Simulation summary

At the r2SCAN meta-GGA level, Pd2Pt3Te in C2/m, no. 12 shows a bulk elastic modulus of 184 GPa.
According to r2SCAN+rVV10, a neutral titanium vacancy (V_Ti) in Ti2Cl3Br3 in P-62m, no. 189 (24 atoms per supercell, pure elements as reference) (remark: doubtful: it includes the strain energy of another functional's geometry) has a formation energy of 3.02 eV.
At the r2SCAN meta-GGA level, indium replacing tin (In_Sn) (next to 3 Si and 1 Sn) in Sn3GeSi12 in Cm, no. 8 (site fraction 1/9) shows an a of 13.31 Å, a lattice parameter b of 3.948 Å, a c of 13.98 Å, an average distance from the impurity site to the 4 nearest atoms of 2.557 Å and a relative variation of the volume per atom of -0.121 %.
At the MS0 level, a (0001)-oriented surface of YBiO3 in R-3, no. 148 (film 9.8 angstroms in thickness) shows a calculated bandgap energy of 2.86 eV. Experimentally, YBiO3 (defective fluorite-type cubic, Fm-3m) has a smallest direct gap of 3.6 eV (film, spectroscopic ellipsometry and optical transmission).
At the r2SCAN+D3(BJ) level, a neutral Y vacancy (site 1 of 5) in Y12In3Al in P4/mmm (32-atom cell, from the pure elements) shows a formation energy of 1.29 eV.
At the PET-MAD-S 1.6 (machine-learned potential) level, the (100) surface of ScAsTe in P4/nmm (9.7 Å film) shows a surface formation energy of 0.90 J/m^2.
At the SCAN+rVV10 level, InGaS2Se in Cmc2_1, no. 36 shows a harmonic mean of the directional hole effective masses of 0.902 m_e.
At the r2SCAN+rVV10+SOC level, Mo substituting for Mg in MgGeAs2 in I-42d (1 in 8) (remark: doubtful: it includes the strain energy of another functional's geometry) shows a substitutional energy of 3.07 eV.